First-principles data

When NaSr<sub>2</sub>O<sub>6</sub>Cl (Fm-3m) is calculated with MACE-MPA-0 (machine-learned potential), the elastic constant C11 is 48.82 GPa, the elastic constant C12 is 62.58 GPa and the elastic constant C44 is 30.20 GPa.

When Cd<sub>2</sub>SSe (P3m1) is calculated with Stillinger-Weber (force field), the volume is 26.2 Å³/atom.

When Ga<sub>3</sub>As<sub>2</sub>Sb (I-4m2) is calculated with DFT (PBE) (remark: doubtful), the shear modulus (Hill average) is 33.03 GPa, the Young's modulus (Hill average) is 82.76 GPa, the elastic constant C11 is 102.6 GPa, the elastic constant C12 is 25.74 GPa, the elastic constant C13 is 39.12 GPa and the elastic constant C33 is 88.88 GPa.

When ScYSi<sub>2</sub>O<sub>7</sub> (C2) is calculated with DFT (PBE), the mean distance from the Y site to its 6 nearest neighbours is 2.291 Å.

We ran DFT (PBE) on Sr<sub>2</sub>TiRuO<sub>6</sub> (P4/mmm) and found that its volume is 12.3 Å³/atom.

We ran DFT-LDA on CuInSSe (P3m1) and found that its density of states within about 0.2 eV of the Fermi level is 0.194 states/eV per atom and its mean Fermi velocity is 2.700 10⁵ m/s.

We ran revPBE on WMoTe<sub>4</sub> (P-6m2) and found that its mean electron effective mass is 0.47 m_e.

Experiment gives unstrained KCl (Fm-3m) a volume of 31.08 Å³/atom (298 K, diffraction). We ran DFT (PBEsol) on KCl ((001) biaxial strain, ε = -2.4%) and found that its volume is 29.4 Å³/atom.

When a two-dimensional crystal of MoS<sub>2</sub> (+1.5% uniaxial strain along the shortest lattice vector) is calculated with HSE06 hybrid DFT, the calculated smallest direct gap is 2.231 eV.

When GeSi<sub>2</sub>O<sub>6</sub> (C222) (at 4 GPa) is calculated with DFT (PBEsol), the volume is 14.2 Å³/atom.

Experimentally, Na2O (Fm-3m) has a volume of 14.25 Å³/atom (diffraction). We ran SevenNet-0 (machine-learned potential) on Na<sub>2</sub>O (Pn-3m) and found that its volume is 20.7 Å³/atom.

When Cd<sub>4</sub>ZnSe<sub>5</sub> (I-4m2) (+0.8% [001] uniaxial strain) is calculated with HSEsol, the calculated smallest direct gap is 1.453 eV.

We ran PBE+D3(BJ) on In<sub>3</sub>PSb<sub>2</sub> (I-4m2) and found that its volume is 32.0 Å³/atom.

When Er2Ti6Fe7In15 (C2) is calculated with DFT (PBE), the volume is 18.9 Å³/atom.

When Sc<sub>3</sub>BAlN<sub>5</sub> (Cm) is calculated with DFT (PBEsol), the hole mass (harmonic mean over directions) is 0.610 m_e, the shear modulus (Hill average) is 94.90 GPa, the Young's modulus (Hill average) is 243.2 GPa, the Poisson's ratio (Hill average) is 0.281 and the longitudinal speed of sound in a polycrystal is 8.938 km/s.

When HfTiO<sub>4</sub> (Pmmm) (-2.4% [100] uniaxial strain) is calculated with r2SCAN meta-GGA (remark: doubtful), the mean electron effective mass is 0.89 m_e.

We ran DFT (PBEsol) on HfMo<sub>2</sub>N<sub>3</sub> (P6<sub>3</sub>/mmc) and found that its volume is 10.4 Å³/atom.

We ran SevenNet-0 (machine-learned potential) on cubic perovskite BaRuO<sub>3</sub> (+1% [111] uniaxial strain) and found that its energy relative to the unstrained cell is 0.749 meV/atom and its uniaxial stress, positive in tension is 1.734 GPa.

We ran r²SCAN+D4 on Hg11Ga4P4Cl16 (C2/m) (-1% uniaxial strain along [001]) and found that its calculated band gap is 2.55 eV.

We ran MS2 on CrMoN<sub>3</sub>F<sub>3</sub> (Cm) and found that its net magnetic moment is 0.12 μB/atom.

When Hg6Se5Te (P3m1) is calculated with DFT (PBE), the bulk modulus is 40 GPa.

We ran DFT (PBE) on NaLaTi<sub>2</sub>O<sub>6</sub> (P4/mmm) and found that its calculated smallest direct gap is 2.249 eV.

We ran GFN1-xTB (tight binding) on Sn6Ge3Si (R3m) and found that its elastic constant C44 is 11.98 GPa.

We ran vdW-DF-cx on Cu2GaBS4 (I-4) (remark: doubtful) and found that its mean electron effective mass is 0.25 m_e.